Calculated properties

Crystal; Symmetry; Case; Theory; Remark; Result; experiment
rhombohedral VHf2TaC4; R-3m; -; PBEsol+DMFT; -; "long-time d-shell moment in the paramagnet (maximum over sites) 0.160 μB; maximum equal-time d-shell moment 1.744 μB"; -
ThCr2Si2-type TbFe2Ge2 (1 0 0); -; 4.0 Å thick; DFT-HSE06; doubtful: it includes the strain energy of another functional's geometry; specific surface energy 0.9 J m-2; -
BiSb3Te6; Imm2; (100) surface, 4.3 Å film; DFT-HSE06; -; calculated electronic band gap 0.0 eV; bulk BiSb3Te6 (alloy, R-3m): band gap = 0.17 eV (FTIR absorption edge)
normal spinel MgAl2O4; -; In_Al defect, site fraction 1/16; PET-OMat-S+D3(BJ) (machine-learned potential); -; substitutional energy 4.5 eV; -
PdSn2; Fm-3m; neutral Sn-on-Pd antisite, 24-atom cell; DFT-PBEsol; doubtful; density of states N(E) averaged over approximately E_F ± 0.4 eV 0.479 states/eV per atom; -
CrPd2Au; P4/mmm; Ni substituting for Cr, 1 in 8; r²SCAN+rVV10; -; "total spin moment per cell 27.02 μB; maximum atom-resolved spin moment 3.663 μB"; -
La2SeF2Cl2; R-3m; sheet, 1 layer; vdW-DF2; -; formation energy from the elements -3.3 eV atom⁻¹; -
tetragonal TiNi4P2 (0 0 1); P42/mnm; 5.3 Å thick; HISS; -; calculated electronic band gap 0.0 eV; -
tetragonal V4Fe4Ir5 (1 0 0); I4/m; 4.7 Å thick; DFT-PBEsol; doubtful; "density of states N(E) averaged over approximately E_F ± 0.2 eV 1.022 states/eV per atom; spin polarisation of the electronic states near the Fermi level -30.88 %; maximum atom-resolved spin moment 2.744 μB"; -
Au3Al2; R-3m; (10-11) surface, 10.5 Å film; HISS; doubtful: it includes the strain energy of another functional's geometry; specific surface energy 0.9 J m-2; -
tetragonal PtAl8; I4/mmm; He_i^0 defect, 27-atom supercell; DFT-r2SCAN; -; density of states N(E) averaged over approximately E_F ± 0.4 eV 0.331 states/eV per atom; -
MnCo5Ga2; I4/mmm; -; DFT-HSE06; doubtful: it includes the strain energy of another functional's geometry; formation energy from the elements -0.2 eV atom⁻¹; -
Pd5SnSi; P4/mmm; neutral Pd vacancy (12-fold site), 28-atom cell, from the pure elements; DFT-HSE06; doubtful: it includes the strain energy of another functional's geometry; energy of formation 1.6 eV; -
monoclinic MgAl4O7; C2/c; Va_Mg^0 defect, 48-atom supercell, referenced to the pure elements; DFT-HSE06; -; energy of formation 10.5 eV; -
monoclinic Ca2MoO5 (1 0 0); C2; 12.9 Å thick; DFT-r2SCAN; -; ionization potential (IP) 5.6 eV; -
Al2BAs3; I-4m2; (100) surface, 7.5 Å film; DFT-HSE06; -; calculated electronic band gap 0.8 eV; -
trigonal W2Mo5CrN8; P3m1; P_N defect (site 2 of 8), doped with 12.5% phosphorus; PBEsol+DMFT; -; "long-time d-shell moment in the paramagnet (maximum over sites) 0.384 μB; maximum equal-time d-shell moment 1.948 μB"; -
cubic NbIrCo4; F-43m; Ni_Co defect, site fraction 1/16; PET-OMat-S (machine-learned potential); -; substitutional energy -0.1 eV; -
cubic TiTaMoRh; F-43m; -; PET-OMAD-S (machine-learned potential); -; bulk modulus B 207 GPa; -
tetragonal Co5Ni4; I4/mmm; -; N12; -; "density of states N(E) averaged over approximately E_F ± 0.4 eV 1.165 states/eV per atom; spin polarisation of the electronic states near the Fermi level -59.99 %; maximum atom-resolved spin moment 1.594 μB"; -
BaMgPF; P4/nmm; -; DFT-r2SCAN; -; calculated minimum direct band gap 2.135 eV; -
orthorhombic TiSnS2Se2; Imm2; Sb_Ti defect, site fraction 1/6; optB88-vdW; -; density of states N(E) averaged over approximately E_F ± 0.4 eV 0.290 states/eV per atom; -
tetragonal Ti3IrRh2; P4/mmm; Mg_Ti defect (next to 4 Ir, 4 Rh and 4 Ti), site fraction 1/12; DFT-r2SCAN; -; density of states N(E) averaged over approximately E_F ± 0.4 eV 0.878 states/eV per atom; -
cubic TiNb2Mo; Fm-3m; -; DFT-r2SCAN; -; density of states N(E) averaged over approximately E_F ± 0.4 eV 1.362 states/eV per atom; -
paramelaconite (Cu4O3); -; Be_Cu defect (4-fold site), doped with 6.25% beryllium; DFT-r2SCAN; -; "lattice parameter a 5.750 Å; unit cell dimension c 9.756 Å; average of the 4 shortest interatomic distances from the doping site 1.743 Å; relative change in volume per atom -2.721 %"; -
rhombohedral Ni3C; -; Ir_Ni defect, site fraction 1/24; AM05; -; density of states N(E) averaged over approximately E_F ± 0.4 eV 0.637 states/eV per atom; -
wurtzite InN; P63mc; Li substituting for In, 1 in 18; DFT-r2SCAN; doubtful: the moment doesn't fit the electron count, so bands are partly filled on this k-mesh; "total spin moment per cell 1.78 μB; maximum atom-resolved spin moment 0.287 μB"; -
In3AlAs3Sb; Pm; neutral As-on-Al antisite, 32-atom cell, from the pure elements; DFT-r2SCAN; -; energy of formation 2.0 eV; -
cubic Ti2MnFe; Fm-3m; Mn_Ti^0 defect, 32-atom supercell; r²SCAN+rVV10; doubtful; "density of states N(E) averaged over approximately E_F ± 0.4 eV 0.746 states/eV per atom; spin polarisation of the electronic states near the Fermi level -35.32 %; total spin moment per cell 13.28 μB; maximum atom-resolved spin moment 3.262 μB"; -
orthorhombic Ga3PAsSb; Pmn21; Va_Sb^0 defect, 24-atom supercell; DFT-r2SCAN; -; "mean outward displacement of first-shell atoms from the defect site -0.175 Å; maximum host-atom displacement Δr_max 0.609 Å"; -
Ba2SrS3; P-3m1; (10-10) surface, 7.6 Å film; DFT (LDA); doubtful: it includes the strain energy of another functional's geometry; specific surface energy 1.0 J m-2; -
orthorhombic Pb2CdS3 (1 0 0); Imm2; 10.6 Å thick; DFT-HSE06; -; ionization potential (IP) 4.7 eV; -